Simulation summary

Crystal & Space group & Case & Method & Remark & Result & lab value \\
\hline
ordered Sr0.75Ca0.25O & P-43m & - & PBEsol & - & conduction-band effective mass 0.40 m0 & - \\
titanium vanadium phosphide (TiVP) & Pmmn & - & HSE06 & - & density of states within about 0.2 eV of the Fermi energy 0.421 states/eV per atom & - \\
vanadium gallium carbide (V2GaC) & R3m & - & HSE06 & - & density of states within about 0.2 eV of the Fermi energy 0.423 states/eV per atom; average electron speed at the Fermi level 4.140 10⁵ m/s & - \\
In2GaAsSb2 & P3m1 & - & WC & doubtful: it includes the strain energy of another functional's geometry & formation energy per atom -0.12 eV/atom & - \\
AgAlSiS4 & I-4 & +1% biaxial strain parallel to (001), zero out-of-plane strain & r2SCAN+D4 & without LO-TO splitting & maximum zone-center phonon frequency (no LO-TO splitting) 524 cm^-1 & - \\
BaSrZn2SiAl & P3m1 & - & r2SCAN+SOC & - & V/N 26.9 Å³ per atom & - \\
gallium selenide (GaSe) & C2/m & - & HSE06+D3(BJ) & - & min. optical phonon freq. at Γ (imag. as negative) 54.13 cm^-1 & - \\
ordered Cd0.5Zn0.5S0.75Se0.25 & Cmm2 & [010] axis strained uniaxially by +1.2% & r2SCAN0 & - & calculated minimum vertical band gap 3.162 eV & - \\
Ge5C3 & Cm & (001)-plane biaxial strain: +1% & PET-OMat-S (machine-learned potential) & - & energy relative to the unstrained structure 1.818 meV per atom; average in-plane normal stress (+ tensile, − compressive) 1.995 GPa & - \\
Cu3VS3Te & R3m & - & PET-OMAD-S (machine-learned potential) & - & min. optical phonon freq. at Γ (imag. as negative) 81.09 cm^-1 & - \\
K2TlBiI4Br2 & P1 & - & DD-PBE0 & - & calculated band-gap energy 3.31 eV & - \\
rubidium molybdenum fluoride (RbMoF6) & R-3 & - & HSE06 & - & magnetization M 0.12 μB/atom & - \\
In2Si2S3O3 & P1 & [001] axis strained uniaxially by +1% & PET-MAD-S 1.6 (machine-learned potential) & without LO-TO splitting & maximum zone-center phonon frequency (no LO-TO splitting) 839 cm^-1 & - \\
Ti2VSi2Ge & Cmmm & - & PBEsol & - & bulk elastic modulus 148 GPa & - \\
α-Sn & Fd-3m & +6.75% shear, axes [110] and [001] & PBEsol & without LO-TO splitting & maximum zone-center phonon frequency (no LO-TO splitting) 183 cm^-1 & Sn (alpha (diamond cubic), Fd-3m): highest zone-centre phonon 196.7 cm⁻¹ (film, 300 K, Raman mapping) \\
TiNbB2 & Pm & - & HSE06 & - & density of states within about 0.4 eV of the Fermi energy 0.296 states/eV per atom; highest Gamma-point phonon wavenumber of the calculated cell 718.0 cm^-1; enthalpy of mixing ΔH_mix from the Cmcm end members NbB and TiB -10.96 meV per atom & - \\